DFT results

| Compound | Symmetry | System | Method | Remark | Result | expt. |
|---|---|---|---|---|---|---|
| PdRhSc2 | P4/mmm | - | MACE-MPA-0 (machine-learned potential) | - | energy of formation -0.97 eV per atom | - |
| IrNbHf2O8 | Cmm2 | - | PBEsol | without LO-TO splitting | top optical phonon 783 cm⁻¹ | - |
| Ga2Al2ScN5 | R3m | - | MACE-MPA-0 (machine-learned potential) | - | elastic constant C44 11.95 GPa; Poisson's ratio (Hill average) 0.371; longitudinal speed of sound in a polycrystal 7.031 km/s; transverse speed of sound in a polycrystal 3.181 km/s; elastic Debye temperature 468.3 K | - |
| ZnAgHf | P-6m2 | - | SevenNet-0 (machine-learned potential) | - | volume 18.2 Å³ per atom | - |
| Ga4MgSr | P6/mmm | - | PBEsol | without LO-TO splitting | top optical phonon 211 cm⁻¹ | - |
| TaPO5 | P4/nmm | - | r2SCAN | without LO-TO splitting | top optical phonon 1184 cm⁻¹ | - |
| Al2GaInP4 | Cm | -1.5% (001) biaxial strain | r2SCAN | without LO-TO splitting | top optical phonon 456 cm⁻¹ | - |
| MgCa2Se3 | P-3m1 | - | LDA | - | hole mass (harmonic mean over directions) 0.377 m_e | - |
| CuMoTi2 | Fm-3m | - | PET-OMat-S (machine-learned potential) | without LO-TO splitting | top optical phonon 236 cm⁻¹ | - |
| ZrMo2CN2 | I4/mmm | - | PET-OMat-S (machine-learned potential) | - | volume 11.0 Å³ per atom | - |
| Sn2S3Se | P-1 | +0.8% (100) biaxial strain | rVV10 | - | energy relative to the unstrained cell 1.192 meV/atom; mean in-plane stress, positive in tension 0.945 GPa | - |
| SnNiF6 | R-3 | - | vdW-DF-C09 | doubtful: it relaxed to a cell whose proportions differ from the given one's by over 8% | volume 12.0 Å³ per atom | volume = 13.18 Å³/atom (diffraction) |
| AlIn4P4As | Imm2 | at the lattice parameters of In4AlP4Sb | r2SCAN | - | computed smallest direct gap 0.919 eV | - |
| CoFe2Pt6Zr3 | C2/m | - | r2SCAN | - | density of states within about 0.4 eV of the Fermi level 0.504 states/eV per atom; spin polarisation near the Fermi level -57.66 %; shear modulus (Hill average) 94.44 GPa; Young's modulus (Hill average) 244.1 GPa; largest spin moment on one atom 2.701 μB; Poisson's ratio (Hill average) 0.292 | - |
| K2PdCl4 | P4/mmm | - | PBEsol | - | volume 28.1 Å³ per atom | volume = 28.77 Å³/atom (diffraction) |
| Pb3HgSe3Te | R3m | P = 2 GPa | HSE06 | - | computed smallest direct gap 0.744 eV | - |
| NiLaCa2Ba | P4/mmm | - | PBEsol | - | elastic constant C33 62.17 GPa; elastic constant C44 18.18 GPa; Drude plasma energy (mean over directions) 2.399 eV; Drude plasma energy (in the basal plane) 2.217 eV; Drude plasma energy (along c) 2.728 eV; resistivity times mean free path, ρλ (mean over directions) 27.86 10⁻¹⁶ Ω m² | - |
| Lu2GeMoO8 | I-4 | - | PBEsol | - | static permittivity 17.8 | - |
| MgAs2O6 | C2/m | - | r2SCAN+D3(BJ) | without LO-TO splitting | top optical phonon 969 cm⁻¹ | - |
| SnBe2GeP4 | I-4 | - | PBEsol | - | computed smallest direct gap 1.032 eV | - |
| GaAlN2 | P4/mmm | -1.5% uniaxial strain along [100] | PET-MAD-S 1.6+D3(BJ) (machine-learned potential) | - | volume 8.6 Å³ per atom | - |
| Si7Ge9 | P3m1 | - | WC | - | volume 21.6 Å³ per atom | - |
| YNiGa | P-6m2 | - | HSE06 | doubtful: it includes the strain energy of another functional's geometry | energy of formation -0.63 eV per atom | - |
| Al2PSb | Pmc21 | +2.4% uniaxial strain along [001] | r2SCAN+D3(BJ)-ATM | doubtful | mean electronic relative permittivity 9.044; long-wavelength refractive index (mean over directions) 3.007 | - |
| Sc2PC | R-3m | at the lattice parameters of Sc2PO | SCAN | - | density of states within about 0.2 eV of the Fermi level 0.525 states/eV per atom; mean Fermi velocity 5.095 10⁵ m/s | - |
| Nb6Pt3CuNi2 | C2/m | at 5 GPa | PET-OMAD-S (machine-learned potential) | without LO-TO splitting | top optical phonon 264 cm⁻¹ | - |
| TiP2O6F2 | P-3m1 | +0.75% (0001) biaxial strain | DD-RSH-CAM | - | computed band gap 6.63 eV | - |
| Ti4ZrRh | P4/mmm | - | r2SCAN+SOC | - | density of states within about 0.2 eV of the Fermi level 0.883 states/eV per atom | - |
| MgSrBaAs2 | Cmc2_1 | P = 0.5 GPa | PBEsol | doubtful | static permittivity 16.6 | - |
| In3P2N | P3m1 | - | PBEsol | - | energy of formation 0.02 eV per atom | - |
| SnCuCa | P4/nmm | - | r2SCAN | - | volume 23.2 Å³ per atom | - |
| NbW3C4 | Amm2 | - | BEEF-vdW | - | computed band gap 0.00 eV | - |